According to HSE06, α-GeSe (space group Pnma) has a calculated band gap of 0.75 eV. In experiments on it, the band gap is 1.0 eV (single crystal, optical absorption). According to r²SCAN+D4, Bi₃Al₂Te₃I₂Br₇ (space group Cm) has a V/N of 37.2 Å³/atom. According to r2SCAN, NaNi₂O₄ (space group R3̄m) has a V/N of 10.9 Å³/atom. At the r²SCAN+rVV10 level, RbCaBr3 (space group Pnma) shows a V/N of 34.1 Å³/atom. At the PBEsol level, CaHf2TaN5 (space group Cm) shows a magnetization M of 0.00 μB per atom. According to r2SCAN, Fe₃TiTe₄ (space group P4̄3m) has a magnetization M of 0.00 μB per atom. At the r²SCAN+rVV10 level, ThSn2S4 (space group I-42d) shows an E_form of -1.16 eV per atom. According to r2SCAN, CsLaHf₂S₆ (space group P3̄1m) has an E_form of -1.96 eV per atom. According to r²SCAN+rVV10, Mg₂P₂Se₆ (space group R3̄) has a V/N of 23.9 Å³/atom. Measurements on it find a volume of 23.91 Å³/atom (diffraction). According to r2SCAN, FeNi5 (space group R32) has an E_form of -0.03 eV per atom. At the r2SCAN level, Ag₂ZnIn₂S₅ (space group Cm) (remark: the crystal is unstable) shows an energy change ΔE on losing sulfur as a solid of 0.43 eV per S atom. At the r2SCAN level, HfOsSi (space group P21/m) shows a magnetization M of 0.00 μB per atom.